First-principles data

r2SCAN gives YNiLi (Pmma) (remark: doubtful) a lattice constant c of 8.667 Å and a mean distance from the Li site to its 3 nearest neighbours of 2.717 Å.

PBEsol predicts that HfMnIr (Imma) has a magnetic moment of 0.00 μB/atom.

HSE06 gives Rb₃TaSeTe₃ (Cmc2₁) (ordered, space group Cm, 40% unlike pairs) a computed band gap of 2.31 eV.

HSE06+D3 gives GeCl2Br2 (C2/c) (at 4.5 GPa) a longest distance from Cl to its first shell of neighbours of 2.110 Å and a change in volume of -29.62 %.

r2SCAN gives CsTlMnCl4Br2 (I-4m2) a magnetic moment of 0.33 μB/atom.

PBEsol gives Sc₂YAlN₄ (P4mm) a lowest optical phonon at the zone centre (negative if imaginary) of -179.5 cm⁻¹.

PET-MAD-S 1.6+D3(BJ) (machine-learned potential) predicts that KBaP (F-43m) has a shear modulus (Hill average) of 12.18 GPa, a Young's modulus (Hill average) of 31.81 GPa, an elastic constant C11 of 51.79 GPa, an elastic constant C12 of 14.98 GPa, an elastic constant C44 of 9.19 GPa and a Poisson's ratio (Hill average) of 0.305.

HSE06 predicts that ZnTe (P42/mnm) has a computed smallest direct gap of 2.242 eV and a median energy of the optical transitions of 5.363 eV. As measured, ZnTe (F-43m) has a band gap of 2.39 eV (2 K).